DFT (PBEsol) gives the NiFeCaAs2(100) surface in I-4m2, #119 (7.9-Å-thick slab) (remark: not the ground state) a computed band gap of 0.0 eV. HISS+SOC predicts that the CdPb2SeTe2(010) surface in Imm2, #44 (6.2-Å-thick slab) has a computed band gap of 1.1 eV. r2SCAN meta-GGA gives Sn4Cu in Ccce, #68 a computed band gap of 0.0 eV. r2SCAN meta-GGA predicts that the Ac2SrS2H4(100) surface in I4/mmm, #139 (8.3-Å-thick slab) has a computed band gap of 2.0 eV. HSE06 hybrid DFT gives a film with its surfaces parallel to the (110) planes of Ga2Ba3 (~12 Å thick, outermost Ba replaced by Eu) a computed band gap of 0.0 eV. HISS predicts that the ordered Ga0.2Al0.8P0.2Sb0.8(100) surface in Imm2, #44 (8.5-Å-thick slab) has a computed band gap of 1.7 eV. HSE06 hybrid DFT gives the Bi2Cs3Cl9(0001) surface in P321, #150 (9.4-Å-thick slab) a computed band gap of 4.1 eV. Measurements on Bi2Cs3Cl9 (Pnma) find an optical gap of 3.28 eV (the energy of the exciton peak, at room temperature, by spectroscopic ellipsometry, on a single crystal). r2SCAN meta-GGA predicts that ordered Fe2CoSi0.75Ge0.25 in P-43m, #215 has a computed band gap of 0.0 eV. HSE06 hybrid DFT gives a film with its surfaces parallel to the (0001) planes of Au3Mn (thickness ≈ 9 Å) (remark: not the ground state) a computed band gap of 0.0 eV. r2SCAN meta-GGA predicts that the CdZn2S3(110) surface in Cmc2_1, #36 (17.5-Å-thick slab) has a computed band gap of 2.5 eV. MVS predicts that ordered Ta0.8Nb0.2Mo in P4/mmm, #123 has a computed band gap of 0.0 eV. DFT (PBEsol) gives GeS2 in Fdd2, #43 a computed band gap of 2.4 eV. Experiment gives GeS2 (phase not stated) a band gap of 3.4 eV.